Calculated properties

Co1 Si1 Ti1 (P4/nmm, tetragonal), under 15 GPa pressure; DFT-HSE06; average DOS within approximately ±0.2 eV of the Fermi level: 0.541 states/eV per atom
Sr2CN2F2 (P-3m1); DFT-PBEsol; isotropic shear modulus μ (Hill approximation): 17.11 GPa; E_VRH: 47.31 GPa; C11: 98.57 GPa; C12: 43.13 GPa; C13: 50.69 GPa
MoPtAl2 (P4/mmm), -3% biaxial strain in the (001) plane, other dimensions held; WC; average DOS within approximately ±0.2 eV of the Fermi level: 0.688 states/eV per atom; Fermi-surface average of v_F: 3.382 10⁵ m/s
I1 La1 O4 Sb2 (P4/mmm, tetragonal); B3LYP+SOC; calculated E_g: 1.28 eV
LiZrSe2 (P-3m1); r2SCAN+D3(BJ); ΔH_f: -1.59 eV atom⁻¹
BaIrSiO6 (P312), +2% uniaxial strain along [11-20], other dimensions held; DFT-r2SCAN; total magnetic moment per atom: 0.32 μ_B/atom
As5 In8 Sb3 (R3m, rhombohedral); optB88-vdW (remark: doubtful: it includes the strain energy of another functional's geometry); ΔH_f: -0.14 eV atom⁻¹
Hf1 Zr4 (Immm, orthorhombic); MACE-MPA-0 (machine-learned potential) (remark: doubtful: the cells may differ in a second way, such as a distortion that only some of them made, so their differences needn't come from the stated change); wavenumber of the lowest-lying optical phonon at the Brillouin zone centre (negative if imaginary): 65.39 1/cm
Sn2TiS2Se4 (P-3m1), +1.5% biaxial strain in the (0001) plane; r2SCAN+D3(BJ); average volume per atom: 24.4 A^3/atom
B1 Co1 La1 N1 (P4/nmm, tetragonal); DFT (LDA); average volume per atom: 12.2 A^3/atom
Bi1 Cu2 In1 (Pmmn, orthorhombic); N12; average volume per atom: 19.6 A^3/atom
S4 Ta1 Tl3 (I-43m, cubic); DD-RSH-CAM; calculated E_g: 3.56 eV [lab value: band gap 2.7 eV (optical absorption edge)]
Cu3 S3 Ta1 Te1 (R3m, rhombohedral); DFT-r2SCAN; calculated E_g: 1.76 eV
As2Se3 (C2/m), -0.5% uniaxial strain along [010]; r2SCAN+D3(BJ); average volume per atom: 24.0 A^3/atom [lab value: unstrained As2Se3 (C2/m): volume 23.13 Å³/atom (diffraction)]
O2 Pb1 V1 (R-3m, rhombohedral), uniaxial [1-100] strain of +3%, laterally clamped; CHGNet 0.3.0 (machine-learned potential) (remark: without LO-TO splitting); maximum zone-center phonon frequency (no LO-TO splitting): 503 1/cm
Ag1 Sn3 (R-3m, rhombohedral); DFT-HSE06; average volume per atom: 25.8 A^3/atom